Simulation summary

## NbNa₃O₈ (I4̄2m)
r²SCAN results
remark: doubtful
mh* (harmonic average over directions): 6.056 m₀

## Zn₆MgO₇ (Cm), (001) plane strained biaxially by +1%
GGA-PBE results
mh* (harmonic average over directions): 0.546 m₀
ΔE vs. the undeformed cell: 0.973 meV atom⁻¹
average in-plane stress (tensile positive): 1.387 GPa

## NbScLaNaO₆ (C2/m)
r²SCAN results
remark: doubtful
mh* (harmonic average over directions): 2.766 m₀

## beta-Si₃N₄, +1.6% uniaxial deformation along [0001]
GGA-PBE results
mh* (harmonic average over directions): 1.006 m₀
ΔE vs. the undeformed cell: 3.990 meV atom⁻¹
σ (uniaxial, tension positive): 7.482 GPa

## Zn₆SSe₃Te₂ (P3m1), 3 GPa
optB88-vdW results
mh* (harmonic average over directions): 0.249 m₀

## Zn₂SSe (P4̄m2), +1.5% biaxial strain in (001), no Poisson relaxation
GGA-PBE results
mh* (harmonic average over directions): 0.280 m₀
ΔE vs. the undeformed cell: 3.654 meV atom⁻¹
average in-plane stress (tensile positive): 1.950 GPa

## Fe₂Se₃O₉ (P6₃/m), +3% strain along [0001], no Poisson relaxation
r²SCAN results
remark: not the ground state; doubtful
mh* (harmonic average over directions): 3.356 m₀

## ZrGeSi₂O₈ (P3), 4 GPa
r²SCAN results
remark: doubtful
mh* (harmonic average over directions): 2.990 m₀

## GaInCu₂O₄ (C2/m), 2.5 GPa
r²SCAN results
remark: doubtful
mh* (harmonic average over directions): 2.884 m₀

## GaBP2 (P-6m2)
r2SCAN+rVV10 results
remark: doubtful
mh* (harmonic average over directions): 0.629 m₀

## CrInO₃ (Pna2₁), +2.4% biaxial strain in (100), no Poisson relaxation
PW91 results
mh* (harmonic average over directions): 2.433 m₀
maximum atom-resolved spin moment: 2.813 Bohr magnetons
experiment: unstrained CrInO3 (Pnma): ordered moment 2.5 μB (for Cr, 1.5 K, neutron powder diffraction)

## Ti₂SrBaO₆ (Pm)
GGA-PBEsol results
remark: doubtful
mh* (harmonic average over directions): 1.179 m₀

## Ga2Al3PAs4 (I-4m2)
GGA-PBEsol results
mh* (harmonic average over directions): 0.193 m₀

## WMo3S8 (Imm2), -1.2% biaxial strain in the (010) plane
GFN1-xTB (tight binding) results
remark: doubtful: it relaxed to a cell whose proportions differ from the given one's by over 8%
mh* (harmonic average over directions): 1.032 m₀
ΔE vs. the undeformed cell: 3.231 meV atom⁻¹
average in-plane stress (tensile positive): -2.501 GPa

## ZnCdMgO₃ (P3m1)
DFT-LDA results
remark: doubtful
mh* (harmonic average over directions): 1.126 m₀

## Mg3Zn3S5Se (P3m1), -2.25% uniaxial strain along [11-20], other dimensions held
r²SCAN results
mh* (harmonic average over directions): 0.480 m₀
ΔE vs. the undeformed cell: 3.877 meV atom⁻¹
σ (uniaxial, tension positive): -2.482 GPa